DFT results

DFT-r2SCAN gives hexagonal YScAu2Si2 [P-6m2] an E_compound − E_competing phases of -2 meV atom⁻¹ and an electronic density of states at the Fermi level N(EF) of 0.19 per eV per atom.

DFT-r2SCAN gives trigonal Mg2Ir3Ge [P-3m1] a theoretical density of 13.62 g/cm3, an E_compound − E_competing phases of -8 meV atom⁻¹, a cohesive energy per atom of 5.22 eV per atom and an electronic density of states at the Fermi level N(EF) of 0.19 per eV per atom.

DFT-r2SCAN predicts that hexagonal CaYCuAs2 [P63mc] has a theoretical density of 5.19 g/cm3, an E_compound − E_competing phases of 25 meV atom⁻¹, a cohesive energy per atom of 4.44 eV per atom and an electronic density of states at the Fermi level N(EF) of 0.02 per eV per atom.

r2SCAN, of the electrons alone, at long wavelengths gives orthorhombic ScB3O6 [Ibam] a n_max − n_min of 0.017 and an index of refraction (n) of 1.847.

DFT-r2SCAN predicts that hexagonal YSb (yttrium antimonide) [P63/mmc] has an enthalpy of formation of -1.36 eV per atom. Experiment gives YSb (NaCl type, Fm-3m) a formation enthalpy of -53 kcal/mol.

DFT-PBEsol gives orthorhombic BaLuBiS4 [Pnma] a volume of 25.1 Å³/atom.

r2SCAN+rVV10 gives tetragonal RbHg2PBr2 [P-4m2] a net magnetization of 0.00 Bohr magnetons per atom.

DFT-PBEsol gives calcite-type indium borate (temperature: 300) a lattice thermal conductivity along the most conductive direction at 300 K from the Boltzmann transport equation with PBEsol of 14.91 W/mK, a lattice thermal conductivity along the least conductive direction at 300 K (BTE, PBEsol) of 14.36 W/mK, a PBEsol-BTE phonon thermal conductivity anisotropy factor (maximum/minimum) at T = 300 K of 1.04, an average lattice thermal conductivity of the isotopically pure crystal at 300 K (BTE, PBEsol) of 14.85 W/mK, a mean frequency-normalised phonon line width from PBEsol at 300 K of 1.1 % and a fraction of lattice thermal conductivity due to wave-like tunneling at 300 K from the Boltzmann transport equation with PBEsol of 2 %.

DFT-HSE06 predicts that monoclinic InSCl [P21/m] has a computed Eg (direct) of 2.97 eV.

r2SCAN+rVV10 gives hexagonal LiPo [P-6m2] a net magnetization of 0.00 Bohr magnetons per atom.

DFT-r2SCAN gives MgZnMo3O8 [P63mc] a theoretical density of 5.91 g/cm3 and a cohesive energy per atom of 5.53 eV per atom.

DFT-HSE06 predicts that rhombohedral Li5Mg2N3 [R3m] has a computed bandgap energy of 2.09 eV.

the Bethe-Salpeter equation (on r2SCAN's bands) predicts that trigonal K3V5O14 (potassium pentavanadate) [P31m] (gap: G0W0) has an Eb^BSE (lowest singlet exciton) of 1.170 eV, an energy separation from S1 to the first bright excitonic state of 200 meV, a splitting between the lowest singlet and the first non-dark singlet of 200 meV, a total oscillator strength of the lowest bright exciton of 0.41 per nm³, a polarization-maximized oscillator strength of the lowest bright excitonic transition of 0.6 per nm³ and a ΔEST of 137.4 meV.

r2SCAN+rVV10 predicts that hexagonal SrAs [P-62m] has a theoretical density of 4.42 g/cm3, an E_compound − E_competing phases of -22 meV atom⁻¹ and a cohesive energy per atom of 3.80 eV per atom.

r2SCAN+rVV10, from the Fermi surface predicts that orthorhombic LuB2C [Pbam] has an average Drude plasma frequency of 4.19 eV.

r2SCAN, averaged at 300 K gives MgCdO2 [Pna21] an avg. mh* of 6.49 m0.

DFT-r2SCAN predicts that cubic PaAu2Cd [Fm-3m] has a volume of 21.2 Å³/atom.

r2SCAN with independent particles and HSE06's gap gives monoclinic KSbO2 [C2/c] (gap: HSE06, wavelength: 589, thickness: 500) an IPA optical dielectric constant of 3.81.

DFT-r2SCAN gives cubic PdGa2 [Fm-3m] a solar absorptivity of a planar surface of 22 %, a plasmonic quality factor −ε1/ε2 at 800 nm of 2.90, a reflectance R at λ = 800 nm of 89 % and a light transmittance τv of a layer of thickness 10 nm under daylight illumination of 41 %.

DFT-PBEsol predicts that orthorhombic YAu4Si2 [Cmmm] has a ratio of the resistivity along the least conductive direction to that along the most conductive of 1.22, an electron-phonon resistivity at 300 K along the direction of highest conductivity of 16.04 μΩ·cm, a ρ(300 K) for 8 nm × 8 nm wire of 29.0 μΩ·cm, a Drude relaxation time at 300 K of 8.9 fs, a plasma frequency (PBEsol) of 5.56 eV and a phonon-limited electrical resistivity at 77 K from the Ziman formula of 3.64 μΩ·cm.

DFT-r2SCAN predicts that monoclinic Th2RuGe2 [C2/m] has an enthalpy of formation of -0.77 eV per atom.

DFT-r2SCAN predicts that CuAu-ordered CuInS2 [P-4m2] has a static k value of 12.1. As measured, CuInS2 (I-42d) has a static permittivity of 10.2 (4.2 K, exciton series in photoluminescence).

DFT-r2SCAN gives tetragonal Cs3In5Ga4 [I-4m2] a theoretical density of 5.54 g/cm3, an E_compound − E_competing phases of 0 meV atom⁻¹ and a cohesive energy per atom of 2.37 eV per atom.

DFT-r2SCAN predicts that cubic Au2S (gold(I) sulfide) [Pn-3m] has a net magnetization of 0.00 Bohr magnetons per atom.